Computed values

When unstrained Be2C (Fm-3m) is measured, the volume is 6.77 Å³/atom (diffraction). GGA-PBEsol predicts that beryllium carbide (Be₂C) (Fm3̄m) (uniaxially strained by -0.75% along [111]) has a V/N of 6.7 Å³/atom.
Measurements on ScN (Fm-3m) find a band gap of 0.9 eV. HSE03 gives h-scandium nitride (P6₃/mmc) a calculated band gap of 1.23 eV.